DFT results

Q: What does PBEsol give for NbHfPb2O6 (P4/mmm)?
A: The lattice constant a is 4.075 Å, the lattice constant c is 8.146 Å, the density is 9.600 g/cm³, the mean distance to the nearest neighbour is 2.193 Å, the shortest distance from Hf to its first shell of neighbours is 2.037 Å and the longest distance from Hf to its first shell of neighbours is 2.074 Å.

Task: estimate the PBE result for Al2Ag3Ni3 (Pmm2) (-1% biaxial strain in the (001) plane).
Answer: lattice constant a 4.301 Å, lattice constant b 5.467 Å, lattice constant c 4.793 Å, density 8.159 g/cm³, mean distance to the nearest neighbour 2.625 Å and shortest distance from Ni to its first shell of neighbours 2.554 Å

Q: What does PBE give for Dy5Ni2Sb (I4/mcm)?
A: The lattice constant a is 7.642 Å and the lattice constant c is 13.29 Å.

Q: What does PBEsol give for CsRbGe2Cl6 (Pm) (-1.6% uniaxial strain along [100])?
A: The lattice constant a is 5.734 Å, the lattice constant b is 7.066 Å, the lattice constant c is 7.978 Å, the density is 3.082 g/cm³, the mean distance to the nearest neighbour is 2.540 Å and the shortest distance from Ge to its first shell of neighbours is 2.328 Å.

Task: estimate the r2SCAN result for W5Mo2 (Fmmm) (+2.4% uniaxial strain along [010]).
Answer: lattice constant a 3.144 Å, lattice constant b 4.586 Å, lattice constant c 31.07 Å, density 16.47 g/cm³, mean distance to the nearest neighbour 2.717 Å and shortest distance from W to its first shell of neighbours 2.713 Å

Task: estimate the PBE result for In2Na2GeS6 (Cc) (+2.25% uniaxial strain along [100]).
Answer: lattice constant a 12.54 Å, lattice constant b 7.931 Å, lattice constant c 12.51 Å, density 3.049 g/cm³, mean distance to the nearest neighbour 2.431 Å and shortest distance from Na to its first shell of neighbours 2.793 Å
Measurements on In2Na2GeS6 (Cc) find a = 12.165, b = 7.821, c = 12.236 Å (single crystal, 293 K, single-crystal X-ray diffraction, on the paper's own axes). Measurements on unstrained In2Na2GeS6 (monoclinic, Cc) find a density of 3.255 g/cm³ (from X-ray cell).

Task: estimate the PBEsol result for ordered W0.25Mo0.75N (P2/m) (+1% uniaxial strain along [010]).
Answer: lattice constant a 4.892 Å, lattice constant b 2.864 Å, lattice constant c 5.650 Å, density 11.07 g/cm³, mean distance to the nearest neighbour 2.160 Å and shortest distance from W to its first shell of neighbours 2.156 Å

Task: estimate the PBEsol result for ordered Zr0.25Ti0.75O2 (C222).
Answer: lattice constant a 5.408 Å, lattice constant b 9.877 Å, lattice constant c 5.416 Å, density 4.165 g/cm³ and mean distance to the nearest neighbour 1.941 Å

Task: estimate the PBE result for NbMnLi2O4 (Imma).
Answer: lattice constant a 5.869 Å, lattice constant b 6.156 Å, lattice constant c 8.958 Å, density 4.632 g/cm³, mean distance to the nearest neighbour 2.084 Å and shortest distance from O to its first shell of neighbours 2.012 Å

Q: What does PBE give for ReNbSi4 (C2/m) (+1.6% biaxial strain in the (001) plane)?
A: The lattice constant a is 8.696 Å, the lattice constant b is 3.281 Å, the lattice constant c is 6.473 Å, the density is 7.630 g/cm³, the mean distance to the nearest neighbour is 2.645 Å and the shortest distance from Nb to its first shell of neighbours is 2.650 Å.

Task: estimate the PBE+D3(BJ) result for HfPt3S7Se (P3m1) (at 4.5 GPa).
Answer: lattice constant a 3.567 Å, lattice constant c 19.02 Å, density 8.454 g/cm³, mean distance to the nearest neighbour 2.424 Å and mean distance from the Pt site to its 6 nearest neighbours 2.395 Å

Q: What does PBEsol give for CuNi4Co2Fe (Pmm2)?
A: The lattice constant a is 3.497 Å, the lattice constant b is 3.518 Å, the lattice constant c is 6.877 Å, the density is 9.262 g/cm³ and the mean distance to the nearest neighbour is 2.440 Å.

Q: What does r2SCAN give for AlScYN3 (Cm) (+3% uniaxial strain along [010])?
A: The lattice constant a is 16.52 Å, the lattice constant b is 3.281 Å, the lattice constant c is 5.468 Å, the density is 4.826 g/cm³, the mean distance to the nearest neighbour is 2.175 Å and the shortest distance from Al to its first shell of neighbours is 2.046 Å.

Task: estimate the PBE+D3(BJ) result for WMoS2Se2 (P-6m2).
Answer: lattice constant a 3.214 Å, lattice constant c 12.41 Å, density 7.505 g/cm³, mean distance to the nearest neighbour 2.469 Å, shortest distance from W to its first shell of neighbours 2.525 Å and longest distance from W to its first shell of neighbours 2.525 Å

Task: estimate the PBE result for ordered MnSe0.5Te0.5 (P-6m2) (+1% biaxial strain in the (11-20) plane).
Answer: lattice constant a 3.942 Å, lattice constant c 6.402 Å, density 6.157 g/cm³, mean distance to the nearest neighbour 2.734 Å, shortest distance from Te to its first shell of neighbours 2.836 Å and longest distance from Te to its first shell of neighbours 2.850 Å

Task: estimate the PBE result for PbSiC2 (R3m).
Answer: lattice constant a 3.419 Å, lattice constant c 17.04 Å, density 7.490 g/cm³, mean distance to the nearest neighbour 1.983 Å, shortest distance from Si to its first shell of neighbours 1.844 Å and longest distance from Si to its first shell of neighbours 2.047 Å

Task: estimate the PBE result for Cu2AgCo (C2/m).
Answer: lattice constant a 8.665 Å, lattice constant b 2.626 Å, lattice constant c 4.742 Å, density 9.162 g/cm³, mean distance to the nearest neighbour 2.580 Å and β of the conventional cell 99.17 °

Q: What does PBE give for GaCoNd (Pnma)?
A: The lattice constant a is 7.357 Å, the lattice constant b is 4.560 Å and the lattice constant c is 6.792 Å.

Task: estimate the PBEsol result for Y2GeSiO7 (Cm) (+1% biaxial strain in the (001) plane).
Answer: lattice constant a 6.984 Å, lattice constant b 9.132 Å, lattice constant c 4.795 Å, density 4.340 g/cm³, mean distance to the nearest neighbour 1.787 Å and shortest distance from O to its first shell of neighbours 1.644 Å

Task: estimate the PBEsol result for TiPbO2Te (I4mm).
Answer: lattice constant a 3.644 Å, lattice constant c 13.00 Å, density 7.978 g/cm³, mean distance to the nearest neighbour 2.308 Å, shortest distance from Ti to its first shell of neighbours 1.981 Å and longest distance from Ti to its first shell of neighbours 1.981 Å

Task: estimate the PBE+D3(BJ) result for WMo3Se8 (P-6m2) (+1% uniaxial strain along [1-100]).
Answer: lattice constant a 3.301 Å, lattice constant c 25.45 Å, density 7.677 g/cm³, mean distance to the nearest neighbour 2.528 Å, shortest distance from W to its first shell of neighbours 2.534 Å and longest distance from W to its first shell of neighbours 2.541 Å

Q: What does r2SCAN give for Ru2CaSrO6 (I-42m)?
A: The lattice constant a is 5.561 Å, the lattice constant c is 7.637 Å, the density is 5.987 g/cm³, the mean distance to the nearest neighbour is 2.059 Å, the shortest distance from Sr to its first shell of neighbours is 2.499 Å and the longest distance from Sr to its first shell of neighbours is 3.036 Å.

Q: What does PBEsol give for Re3B (Cmcm) (-1% uniaxial strain along [100])?
A: The lattice constant a is 2.853 Å, the lattice constant b is 9.368 Å, the lattice constant c is 7.304 Å, the density is 19.37 g/cm³, the mean distance to the nearest neighbour is 2.218 Å and the shortest distance from B to its first shell of neighbours is 2.205 Å.
Experimentally, Re3B (Cmcm) has a = 2.89, b = 9.313, c = 7.258 Å (diffraction, on the paper's own axes). Experimentally, unstrained Re3B (orthorhombic, Cmcm) has a density of 19.36 g/cm³ (theoretical density from lattice).

Task: estimate the PBE+U result for Co3TeF12 (I4/mmm).
Answer: lattice constant a 7.988 Å and lattice constant c 8.020 Å